First-principles data

According to r2SCAN+rVV10, PdNi2Na2Se4 [C2/m] (remark: doubtful: the gap is so narrow that the bands may be inverted) has a m_h* (harmonic average over directions) of 1.078 mₑ.
At the r2SCAN+D3(BJ)-ATM level, ZnAl2SnO6 [R3] shows a m_h* (harmonic average over directions) of 2.005 mₑ.
According to r2SCAN, Al4BP5 [I-4m2] has a m_h* (harmonic average over directions) of 0.370 mₑ.
According to N12, cadmium gallium sulfide [P-42m] (remark: doubtful) has a m_h* (harmonic average over directions) of 1.005 mₑ. When CdGa2S4 (I-4) is measured, the hole mass is 0.59 m_e (single crystal, 10 K, analysis of measured exciton spectra).
According to rev-vdW-DF2, ZnCdMgSe3 [Imm2] has a m_h* (harmonic average over directions) of 0.297 mₑ.
At the PBEsol level, TlLi2AsCl6 [R-3] shows a m_h* (harmonic average over directions) of 0.678 mₑ, a Hill shear modulus of 9.61 GPa, a Hill-averaged Young's modulus of 24.58 GPa, an elastic stiffness c11 of 38.53 GPa and an elastic stiffness c12 of 11.76 GPa.
According to PBEsol, TlNa2SbSe4 [I-42m] (remark: doubtful) has a m_h* (harmonic average over directions) of 0.972 mₑ.
At the TM level, AuKP2 [Cm] shows a m_h* (harmonic average over directions) of 0.643 mₑ.
At the r2SCAN level, Sn2Tl2S3 [C2/m] shows a m_h* (harmonic average over directions) of 0.186 mₑ and a maximum phonon frequency at Γ (simulation cell) of 270.6 cm-1.
According to r2SCAN, Mg2SiSe4 [Fd-3m] has a m_h* (harmonic average over directions) of 0.600 mₑ.
According to r2SCAN, Al4InSb5 [I-4] has a m_h* (harmonic average over directions) of 0.179 mₑ.
According to LDA, Al5AsSb4 [R3m] has a m_h* (harmonic average over directions) of 0.174 mₑ.